With GAM, we obtain for trigonal ScCsTe2O8 (P-3m1) an electron effective mass of 0.58 electron masses.
With HSE06, we obtain for triclinic Zn2HgSe3 (P1) (using the Zn2HgS3 cell parameters) (remark: doubtful) an electron effective mass of 0.15 electron masses.
With PBEsol, we obtain for BaCaRuInO6 (F-43m) (remark: not the ground state; doubtful: the gap is so narrow that the bands may be inverted) an electron effective mass of 1.46 electron masses.
Calculations on CsKH2Cl4 (I422) with HSE06 yield an electron effective mass of 0.44 electron masses.
Calculations on tetragonal Ga2S2Te (I41md) with PBEsol yield an electron effective mass of 0.37 electron masses.
With AM05, we obtain for cubic double perovskite strontium aluminum niobate (under biaxial strain of -1.5% in the (001) plane) an electron effective mass of 0.82 electron masses.
Calculations on Sr2AsI (R-3m) with PBEsol yield an electron effective mass of 0.40 electron masses.
With HSE06+D3, we obtain for hexagonal molybdenum diselenide (MoSe2) (P-6m2) (P = 1 GPa) an electron effective mass of 0.52 electron masses. Experimentally, MoSe2 (1H monolayer, P63/mmc) has an electron mass of 0.8 m_e (monolayer, temperature dependence of Shubnikov-de Haas oscillation amplitude).
Calculations on rhombohedral LiBrF6 (R-3m) with optB88-vdW (remark: doubtful) yield an electron effective mass of 2.58 electron masses.
Calculations on rhombohedral SrAl2ZrO6 (R32) with r²SCAN yield an electron effective mass of 1.42 electron masses.
Calculations on Mg3P2O8 (Cmce) (+1% biaxial strain in the (001) plane) with r²SCAN yield an electron effective mass of 0.44 electron masses.
With HSE06, we obtain for monoclinic Al2SSe2 (Cc) (ε_[001] = -1%, uniaxial) an electron effective mass of 0.26 electron masses.